First-principles data

With r2SCAN, we obtain for Al₃W (C2, No. 5) (NM calculation) an average volume per atom of 15 Å^3/atom. With r2SCAN, we obtain for hexagonal rubidium trifluorozincate a magnetic moment per atom of 0.0 μB per atom. Calculations on LuGdRb₂O₄ (P2/m, No. 10) with r2SCAN+rVV10 yield a largest atomic magnetic moment of 6.86 μB, a spontaneous magnetization of 0.00 T and an energy by which FM order is favored over the best competing order of -2 meV per magnetic atom. Calculations on Pt₁₈Te₁₇ (Cm, No. 8) with r2SCAN+rVV10 yield a shear modulus G of 25 GPa and a Young's modulus (Y) of 65 GPa. Calculations on WNbO₅ (C2/m, No. 12) with r2SCAN+U yield a largest atomic magnetic moment of 0.35 μB, a spontaneous magnetization of 0.00 T and an energy by which FM order is favored over the best competing order of -1 meV per magnetic atom. Calculations on CdCa₃O₄ (I4/mmm, No. 139) with r2SCAN yield a theoretical density of 4.54 g/cc, an E_compound − E_competing phases of 0 meV/atom and a cohesive energy of the solid of 5.07 eV atom⁻¹. With r2SCAN+rVV10, we obtain for the (0001) surface of C17H23 (P-3) an E_vac − E_VBM of 3.4 eV. With r2SCAN, we obtain for MgLi₄N₂ (C2/m, No. 12) a theoretical density of 1.80 g/cc, an E_compound − E_competing phases of 37 meV/atom and a cohesive energy of the solid of 3.06 eV atom⁻¹. Calculations on HgRa₂ (R-3m, No. 166) (NM calculation) with r2SCAN+D4 yield a theoretical density of 6.14 g/cc and a D(EF) of 1.109 per eV per atom. With r2SCAN, we obtain for Au₄Ta₅C₃ (P-3m1, No. 164) a ΔHf of -0.4 eV atom⁻¹. Calculations on the (100) surface plane of Nb₃TiSiS₄ (I4/mcm, No. 140) with r2SCAN yield a vacuum work function of 5.4 eV. Calculations on Ga₆Cu₆Te₅Se₇ (P1, No. 1) with HSE06 with spin-orbit coupling yield a ΔEg (smallest vertical gap minus band gap, HSE06 with SOC) of 0.00 eV and a HSE06 band gap reduction due to spin-orbit coupling of 0.13 eV. Calculations on CuPdFe₂ (P4mm, No. 99) with r2SCAN yield a magnetic moment per atom of 1.6 μB per atom. With HSE06, we obtain for VF4 (P21/c) a calculated direct band gap of 4.04 eV. Calculations on copper aluminum selenide (Pmc2₁, No. 26) with r2SCAN+rVV10 yield an average volume per atom of 21 Å^3/atom. Experimentally, CuAlSe2 (I-42d) has a volume of 21.54 Å³/atom (diffraction). Calculations on RhGa₁₅ON₁₅ (Cm, No. 8) with r2SCAN yield a shear modulus G of 102 GPa and a Young's modulus (Y) of 259 GPa.